Simulation summary

C2H6Br2SSe [P21/c] by rVV10 -> cell volume per atom 15.0 Å^3/atom [experimental value: volume = 14.88 Å³/atom (100 K, diffraction)]
Fe5Sn2Si [Cmmm] by hybrid DFT (HSE06) (remark: not the ground state) -> average DOS within approximately ±0.4 eV of the Fermi level 0.367 states/eV per atom, spin polarization around the Fermi energy -32.16 %, largest single-site spin moment (m_max) 3.055 Bohr magnetons
intermetallic CuRhNi₂Al₂ [Amm2, no. 38] by DFT (PBEsol) -> cell volume per atom 12.1 Å^3/atom
Mg₂GeSiO₆ [Cc, no. 9], uniaxially strained by -2.4% along [001] by rigid-ion Morse (force field) (remark: doubtful: this method may have relaxed the cell to another structure than the given one) -> cell volume per atom 11.3 Å^3/atom
HfZrAg8 [C2/m], +3.6% uniaxial strain along [100] by EV93 -> calculated bandgap 0.00 eV
CdMg5SSe5 [P3m1] by PET-MAD-S 1.6 (machine-learned potential) -> shear modulus (VRH average) 17.63 GPa, Young's modulus E in the Hill approximation 47.26 GPa, elastic modulus C11 75.21 GPa, elastic modulus C12 38.91 GPa, elastic modulus C13 35.17 GPa, elastic modulus C33 75.41 GPa
intermetallic LaPd₄Zn [P6̄m2, no. 187] by hybrid DFT (HSE06) (remark: doubtful: it includes the strain energy of another functional's geometry) -> total energy with respect to the Cmmm structure 94.48 meV atom⁻¹
BaZn₂As₂ (barium zinc arsenide) [P3̄m1, no. 164] by revTPSS -> strong optical absorption onset E_onset at 10 μm⁻¹ 1.427 eV, optical reflectivity at a wavelength of 589 nm 40.72 %, n(589 nm) 3.841, imaginary refractive index (589 nm) 1.575, n(193 nm) 1.012, imaginary refractive index (193 nm) 2.261
PbGe3Te4 [R3m], at 2 GPa by QSGW -> strong optical absorption onset E_onset at 10 μm⁻¹ 1.224 eV, optical reflectivity at a wavelength of 589 nm 60.21 %, n(589 nm) 5.280, imaginary refractive index (589 nm) 3.693, n(193 nm) 0.974, imaginary refractive index (193 nm) 2.088
NaGaCl₃Br [Cm, no. 8], Cm configuration, 44% heteroatomic pairs by DFT (PBEsol) -> E_f -1.37 eV per atom
In₈P₇As [Fmm2, no. 42] by GFN1-xTB (tight binding) -> bulk modulus K 66 GPa
ZnInPSe [R3m, no. 160] by MACE-MPA-0+D3(BJ) (machine-learned potential) -> bulk modulus K 67 GPa
SrB₂PtO₆ [R3̄, no. 148], (0001)-plane biaxial strain: -3.6%, cell clamped out of plane by DFT (PBEsol) (remark: doubtful: two programs disagree under PBEsol) -> elastic strain energy 36.25 meV atom⁻¹
RaCrS₂ (radium chromium sulfide) [P4/nmm, no. 129] by DFT (r2SCAN) -> cell volume per atom 25.5 Å^3/atom
Ta₃Ru₂CN₄ [P3m1, no. 156] by hybrid DFT (HSE06) -> calculated bandgap 0.00 eV
CuSn₃Zn₂O₆ (copper tin zinc oxide) [Cmm2, no. 35] by rev-vdW-DF2 -> cell volume per atom 17.8 Å^3/atom
RuAg2O2F4 [C2/m], -2% biaxial strain in the (010) plane by DFT (r2SCAN) -> maximum first-shell bond length around fluorine 1.978 angstrom, strain component in the direction normal to (010) 2.014 %
intermetallic Ti₅Cu₃Ru₂ [P3m1, no. 156] by DFT (r2SCAN) -> average DOS within approximately ±0.2 eV of the Fermi level 0.979 states/eV per atom
CoPdNi2Si4 [Pm], +3% biaxial strain in the (001) plane, other dimensions held by hybrid DFT (HSE06) -> average DOS within approximately ±0.2 eV of the Fermi level 0.165 states/eV per atom
intermetallic VPd₂ [Immm, no. 71] by DFT (r2SCAN) -> cell volume per atom 14.1 Å^3/atom [experimental value: volume = 14.18 Å³/atom (diffraction)]
Zr₂TiPt₄Si₄ (zirconium titanium platinum silicide) [Immm, no. 71], uniaxially strained by -2.4% along [010] by MACE-MPA-0 (machine-learned potential) -> cell volume per atom 16.1 Å^3/atom
Ag₂HgGeSe₂Te₂ [Ama2, no. 40] by PET-OMAD-S (machine-learned potential) -> E_f -0.03 eV per atom
Mn₂RuC₆P₆ [P3̄1m, no. 162] by MACE-MPA-0 (machine-learned potential) -> cell volume per atom 17.8 Å^3/atom
UBi₂O₆ (uranium bismuth oxide) [P3̄m1, no. 164], +0.5% equibiaxial strain in (0001) by DFT (PBEsol) -> softest optical mode frequency at q = 0 (negative if unstable) 65.35 cm^-1, average electronic part of the relative permittivity 7.822, long-wavelength refractive index n_∞ averaged over polarisation directions 2.797, n_e − n_o -0.034